| crystal | symmetry | functional | cell volume per atom [Å3/atom] | lab value |
|---|---|---|---|---|
| Mg1 Ni1 O7 P2 | #5 | r2SCAN+U | 10.6 | - |
| Li2Cr2O7 | P-1 | r2SCAN+rVV10 | 12.3 | - |
| Sc2Ta3Ge4 | Pnma | r²SCAN | 17.4 | - |
| Fe6 O32 Ti6 Zn11 | #146 | r2SCAN+U | 10.9 | - |
| Sb8 Se10 Ta55 | #139 | r²SCAN | 19.6 | - |
| Au1 Hf3 Hg1 Os2 | #65 | revTPSS | 17.9 | - |
| Ba2YCu3O7 | Pmmm | r²SCAN | 13.2 | volume = 13.24 Å³/atom (diffraction) |
| Mg4 Se3 Te1 | #166 | r2SCAN+rVV10 | 21.7 | - |
| As2 Cu3 Mn1 | #99 | r²SCAN | 14.6 | - |
| La1 N4 Ta2 | #63 | r²SCAN | 12.4 | - |
| B2 S6 Sn3 | #166 | PBEsol | 21.4 | - |
| TiGeO4 | Cmcm | r²SCAN | 11.6 | - |
| MgAl2Se2S2 | R-3m | HSE06+D3 | 21.1 | - |
| O5 Ru1 Sr1 | #2 | r²SCAN | 14.6 | - |
| LiTlSiO4 | Pnma | r²SCAN | 11.8 | - |
| Ho1 Pd1 Sb1 | #216 | r²SCAN | 23.3 | - |